crystal, space group, method, volume [Å³ per atom], experimental value
Bi₂Tl₂Sc₅, Cmce, r2SCAN+rVV10, 24.6, -
In₄Pt₄Dy, P6₃/mmc, DFT (r2SCAN), 20.1, -
Cd₂GeO₄, R3̄, hybrid DFT (HSE06), 16.4, Cd2GeO4 (Pnma): volume = 13.54 Å³/atom (diffraction)
Lu2C, R-3m, DFT (r2SCAN), 20.6, -
Ti5Sn3O, P63/mcm, DFT (r2SCAN), 16.6, -
Cr₂MnNiY₄O₁₂, P1̄, DFT (r2SCAN), 10.9, -
double perovskite ReYBa₂O₆, -, DFT (r2SCAN), 14.7, ReYBa2O6 (P21/c): volume = 14.68 Å³/atom (diffraction)
Ga₂CaI₆, R3, r2SCAN+rVV10, 39.7, -
Nb₂Sr₃O₇, Cmcm, DFT (r2SCAN), 14.0, -
tetragonal CoSe, P4/nmm, r2SCAN+rVV10, 18.5, CoSe (P63/mmc): volume = 15.12 Å³/atom (diffraction)
FeCuO₃, R3̄, r2SCANh, 9.6, -
Li2SrAg2, I4/mmm, DFT (r2SCAN), 23.5, -
Co8GaGe7, R3, DFT (r2SCAN), 12.2, -
wurtz-stannite SnCdAg₂S₄, -, DFT (r2SCAN), 24.6, -
Ta₃YO₉, P2₁/m, DFT (r2SCAN), 12.4, -
defect chalcopyrite Al₂CdTe₄, -, HSE06+D3, 30.7, -
Cd₂CaSrO₄, R3̄m, DFT (r2SCAN), 14.1, -
CuSrNa, Cmcm, DFT (r2SCAN), 32.2, -
Cu₆LuO₈I, Fm3̄m, r2SCAN+U, 12.3, -
Cr5B6, Cmmm, DFT (r2SCAN), 8.1, -
HgCsI₃, Pmma, r2SCAN+rVV10, 44.0, -
Hf₂AcN₃, P3̄m1, DFT (r2SCAN), 14.0, -
Hf₇CeO₁₆, P1, hybrid DFT (HSE06), 11.4, -
chalcopyrite GaCuTe₂, -, DFT (r2SCAN), 27.3, -